DFT results

PdCoO₂ delafossite (at p = 3 GPa) was studied in PBE, where its volume equals 10.4 Å^3/atom.
Within PBE+D3(BJ), Bi2TeI [R-3m] (-1.5% biaxial strain in the (0001) plane) is found to have a strain energy per atom of 2.400 meV atom⁻¹ and a direction-averaged in-plane stress σip (positive for tension) of -0.726 GPa.
Li4CaCdSn2 [R-3m] was studied in PBE, where its volume equals 20.6 Å^3/atom.
Within vdW-DF2, a 2D form of WSeTe (uniaxial Δa/a0 = +6%, with a the shortest lattice vector) is found to have an electron work function of 5.27 eV.
Within PBE, Sr₂ZrTiO₆ [#25] (remark: doubtful) is found to have an electron effective mass of 0.96 mₑ.
Within PET-MAD-S 1.6 (machine-learned potential), TiTaSi2 [Pmmm] (on the lattice of TiVSi2) is found to have a min. optical phonon freq. at Γ (imag. as negative) of 107.4 cm-1.
GaAlN₂ [#8] (+1% [010] uniaxial strain) was studied in PBEsol, where its computed band-gap energy equals 2.91 eV.
Within PBE, Hf₃TiO₈ [#21] is found to have a longest Ti–neighbour distance in the first coordination sphere of 2.045 Å.
Within r2SCAN, Cr₂AlB₂ MAB phase is found to have a volume of 9.3 Å^3/atom.
Cd₂ZnSeTe₂ [#44] ([010], [001] shear strain component = +2.25%) was studied in LDA, where its electron effective mass equals 0.06 mₑ.
Within PBE, O3-KCrS₂ (antiferromagnetic order between adjacent (0001) planes) is found to have a net spin moment of 0.00 μB/atom.
Within PBE, GeSc2Te4 [R-3m] is found to have an enthalpy of formation of -0.29 eV/atom.
BaSnNb₂O₆ [#123] (at p = 10 GPa) was studied in PBEsol, where its computed band-gap energy equals 0.00 eV.
Within PBEsol, EuIn2Si2 [P4mm] (-2.4% uniaxial strain along [001]) (remark: doubtful: the k-mesh, or the interpolation on it, may be too coarse) is found to have a N(E) within ~0.2 eV of EF of 0.491 states/eV per atom and a spin polarisation of the electronic states near the Fermi level of 55.28 %.
TeSe [#154] (biaxial ε∥ = +1.6%, (0001) plane) was studied in LDA, where its volume equals 27.3 Å^3/atom.
Sn2Ge2SSe7 [Cm] was studied in PET-MAD-S 1.6+D3(BJ) (machine-learned potential), where its incompressibility equals 38 GPa.
Heusler FeCo₂In [#225] (+2% [111] uniaxial strain) was studied in PBE (remark: doubtful), where its N(E) within ~0.2 eV of EF equals 0.358 states/eV per atom and its spin polarisation of the electronic states near the Fermi level equals 15.05 %.
wurtzite InAs [#186] was studied in PBE, where its volume equals 29.6 Å^3/atom. Experimentally, InAs (F-43m) has a volume of 27.79 Å³/atom (diffraction).
wurtzite CdTe (biaxial ε∥ = -1%, (0001) plane) was studied in LDA, where its harmonic average of the effective mass of holes over crystal directions equals 0.164 mₑ, its strain energy per atom equals 1.625 meV atom⁻¹ and its direction-averaged in-plane stress σip (positive for tension) equals -0.786 GPa. Measurements on unstrained CdTe (F-43m) find a hole mass of 0.72 m_e.
GeSnS3Se [P3m1] (-4.5% biaxial strain in the (0001) plane, other dimensions held) was studied in HSE06 (remark: doubtful: the gap is so narrow that the bands may be crossed or inverted), where its computed lowest direct band-gap energy E_dir equals 1.235 eV.
Within PET-OMat-S+D3(BJ) (machine-learned potential), LaScBr₄Cl₂ [#6] (+1.5% [001] uniaxial strain) is found to have a strain energy per atom of 0.255 meV atom⁻¹ and a tension-positive uniaxial stress of 0.185 GPa.
Pb2AlBiO6 [Fm-3m] (at 8 GPa) was studied in GLLB-SC (remark: doubtful: the differences between the cells may be largely numerical noise or rounding), where its electron effective mass equals 0.35 mₑ.
Within PBE, DyNi₆Ga₆ [#191] is found to have a volume of 13.9 Å^3/atom.
Re2Se3Te [P3m1] (on the lattice of W2Se3Te) was studied in PBE, where its N(E) within ~0.2 eV of EF equals 0.784 states/eV per atom, its spin polarisation of the electronic states near the Fermi level equals 19.04 % and its maximum site-projected spin moment equals 0.391 μ_B.
Within MACE-MPA-0+D3(BJ) (machine-learned potential), zinc-blende AlN (biaxial ε∥ = +2%, (111) plane) (remark: without LO-TO splitting) is found to have a top zone-centre optical mode of 621 cm-1. Experiment gives AlN (F-43m) a highest zone-centre phonon of 646 cm⁻¹ (film, infrared spectroscopic ellipsometry).
Sc₃V₃N₈ [#174] was studied in PBEsol, where its harmonic average of the effective mass of holes over crystal directions equals 1.179 mₑ.
KNaFeF4 [I4mm] (at 12 GPa) was studied in PBE0, where its maximum site-projected spin moment equals 3.375 μ_B.
Within r2SCAN, cubic spinel CdCr₂O₄ (antiferromagnetic order between adjacent (001) planes) is found to have a net spin moment of 0.00 μB/atom.
La2MnAlO6 [P4/mmm] (at 4 GPa) was studied in r2SCAN, where its N(E) within ~0.2 eV of EF equals 0.075 states/eV per atom and its maximum site-projected spin moment equals 3.268 μ_B.
CuAsF4 [Cmmm] (at 3 GPa) was studied in PBEsol (remark: doubtful), where its N(E) within ~0.2 eV of EF equals 0.453 states/eV per atom.
GeSnO₂ [#28] was studied in rev-vdW-DF2, where its enthalpy of formation equals -1.33 eV/atom.
InBSbAs [#160] was studied in PET-MAD-S 1.6 (machine-learned potential), where its c11 equals 135.7 GPa, its c12 equals 56.96 GPa, its c13 equals 7.50 GPa, its c33 equals 66.39 GPa and its c44 equals -4.83 GPa.